Calculations on LaThRu6B4 (P6/mmm) with r2SCAN yield an elastic Debye temperature θD of 440.1 K.
Calculations on an atomically thin sheet of ordered MoS1.5Se0.5 (C2/m) (1 layer) with PBE+D3(BJ) yield a computed E_gap of 1.70 eV. In experiments on MoS1.5Se0.5 (alloy, P63/mmc), the optical gap is 1.79 eV (1 layer, photoluminescence).
With PBEsol, we obtain for the (001) surface of GeSiO4 (P21/c) (9.3 Å film) a CBM depth below vacuum of 4.59 eV.
Calculations on Al3In2As3Sb2 (Cm) with PBEsol yield an energy of mixing ΔE_mix (reference states: In5As3Sb2 and Al5As3Sb2, both in space group Cm) of 12.34 meV per atom and a hole conductivity effective mass (directional harmonic mean) of 0.110 m0.